Computed values

| compound | space group | system | method | remark | result | experiment |
|---|---|---|---|---|---|---|
| MoV$_5$Ca$_2$Sr$_4$O$_{18}$ | P4/mmm, No. 123 | - | r2SCAN, for the best-conducting or the mean polarisation | - | lowest plasmon energy (best-conducting or mean polarization) 1.67 eV | - |
| MoSiSe$_2$S$_2$ | P3m1, No. 156 | - | rev-vdW-DF2 | - | ρ$_{calc}$ 4.92 g/cm^3; E$_{compound}$ − E$_{competing}$ phases 32 meV/atom | - |
| InCdPS | P3m1, No. 156 | - | r2SCAN, harmonic | - | minimum optical phonon frequency at q = 0 (r2SCAN, imaginary given as negative) 48 cm-1; frequency of the top phonon branch at Γ at the r2SCAN level, ignoring LO-TO splitting 317 cm-1; lowest phonon frequency at cell-doubling wave vectors from r2SCAN (negative values denote imaginary modes) 39 cm-1; largest imaginary phonon frequency (r2SCAN, given as negative, 0 if none) 0 cm-1; highest r2SCAN phonon frequency 352 cm-1; r²SCAN mean phonon frequency 188 cm-1 | - |
| SnAuMgAgTe$_4$ | I$\bar{4}$, No. 82 | temperature: 300 | Boltzmann equation in PET-MAD, on a structure that the potential relaxed and DFT didn't | - | average phonon broadening relative to mode frequency at 300 K from the BTE with a machine-learning force field 28.63 % | - |
| LaScSb2 | R-3m | - | r²SCAN | - | modulus of rigidity 35 GPa; elastic modulus 87 GPa | - |
| Nb$_4$SiSb$_2$ | I4/mcm, No. 140 | - | r²SCAN | - | modulus of rigidity 81 GPa; elastic modulus 202 GPa | - |
| AcOI | Imm2 | - | r2SCAN+rVV10 | - | net spin moment 0.00 Bohr magnetons per atom | - |
| HgCd2ZnSb4 | Pc | - | r²SCAN | - | incompressibility 47 GPa | - |
| Sr2PbSnO6 | P21/c | - | HSE06 | - | theoretical minimum vertical gap between the valence and conduction bands 2.38 eV; ρ$_{calc}$ 7.15 g/cm^3; E$_{compound}$ − E$_{competing}$ phases 7 meV/atom | - |
| Zr$_4$MgC$_4$O | I4/m, No. 87 | - | r²SCAN | - | volume 12.7 Å³ per atom | - |
| BaGeSi | P2$_1$/m, No. 11 | - | Boltzmann equation in r2SCAN | - | fraction of the phonon thermal conductivity carried by interband tunneling at 300 K (r2SCAN BTE) 9.41 %; r2SCAN Boltzmann-transport lattice thermal conductivity anisotropy (highest/lowest direction) at 300 K 1.25; κ$_{lat}$ along the lowest-conductivity axis (T = 300 K, BTE, r²SCAN) 1.02 W/m·K; average phonon linewidth-to-frequency ratio at 300 K from the Boltzmann transport equation with r2SCAN 2.25 %; κ$_l$,avg at T = 300 K (r²SCAN) 1.13 W/m·K | - |
| Cd$_2$AsI | I$\bar{4}$2d, No. 122 | - | HSE06+D3 | - | net spin moment 0.00 Bohr magnetons per atom | - |
| AlZn$_3$ | R$\bar{3}$m, No. 166 | - | r²SCAN | - | rms Fermi velocity 11.44 10⁵ m/s; plasma frequency for light polarized along a 7.52 eV; plasma energy along the b direction 7.52 eV; plasma frequency along the c axis 8.06 eV | - |
| La3Tm | P63/mmc | - | r²SCAN | 4f moments left out; the magnetic order is undecided | maximum on-site magnetic moment 0.11 Bohr magnetons; spontaneous magnetization 0.05 T; abs((N_↑ − N_↓)/(N_↑ + N_↓)) at E$_F$ 0.00 %; lowest energy among non-FM spin configurations, referenced to FM 2 meV per magnetic atom | - |
| Ag2MnO3 | C2/m | - | r²SCAN | - | incompressibility 140 GPa | - |
| Ga$_2$AuAgS$_4$ | Pbam, No. 55 | - | r2SCANh | - | static dielectric constant 8.5 | - |
| Sn$_3$In$_8$Tl$_4$Te$_{19}$ | C2, No. 5 | - | r2SCAN+rVV10 | - | volume 36.4 Å³ per atom | - |
| Li2CuAlSi2 | P-4m2 | spin-orbit: if heavy | anisotropic Eliashberg theory in r2SCAN | - | r2SCAN superconducting critical temperature from the anisotropic Eliashberg equations with any spin–orbit coupling (SOC) correction applied 0.1 K | - |
| V11SiO24 | P-1 | - | r2SCAN+U | - | maximum on-site magnetic moment 0.85 Bohr magnetons; spontaneous magnetization 0.37 T; lowest energy among non-FM spin configurations, referenced to FM 1 meV per magnetic atom | - |
| Pd$_5$MgTe$_2$ | I4/mmm, No. 139 | - | PBEsol | - | modulus of rigidity 27 GPa; elastic modulus 67 GPa | - |
| Cu$_2$AgPSe$_4$ | I$\bar{4}$, No. 82 | - | r²SCAN | - | net spin moment 0.00 Bohr magnetons per atom | - |
| thortveitite-type magnesium diarsenate | - | - | HSE06 | - | volume 11.8 Å³ per atom | volume 11.77 Å³/atom (diffraction) |
| indium(II) sulfide | Pnma, No. 62 | - | r2SCAN+rVV10 | - | orientation-averaged dn/dp 39.59 10⁻³ per GPa; maximum stress-optic constant C 24.81 per TPa; highest AO figure of merit for longitudinal acoustic waves 94.20 10⁻¹⁵ s³/kg; Brillouin figure (n⁷p²/ρv)_max 1907.9 10⁻⁹ m² s/kg | - |
| GeSi$_8$ | P2$_1$/m, No. 11 | temperature: 300 | self-consistent phonons (a learned potential corrected by r2SCAN, on DFT's structure as the potential relaxed it when warm) | - | static ω$_{min}$ in the supercell (SCPH, r2SCAN-corrected ML potential, T = 300 K) 44 cm-1; SCPH static frequency of the lowest cell-doubling phonon at 300 K with an r2SCAN-corrected MLIP 44 cm-1; static frequency of the lowest-lying zone-centre optic mode at 300 K by SCPH with an interatomic potential corrected to the r2SCAN level 66 cm-1; lowest optical ω$_{static}$(Γ), if polar (SCPH, 300 K, r2SCAN-corrected MLP) 66 cm-1; vibrational anharmonicity σ at 300 K calculated by SCPH with an r2SCAN-corrected machine-learning force field 0.16; volume at 300 K from SCPH with an r2SCAN-corrected machine-learned potential 21.05 Å³ per atom | - |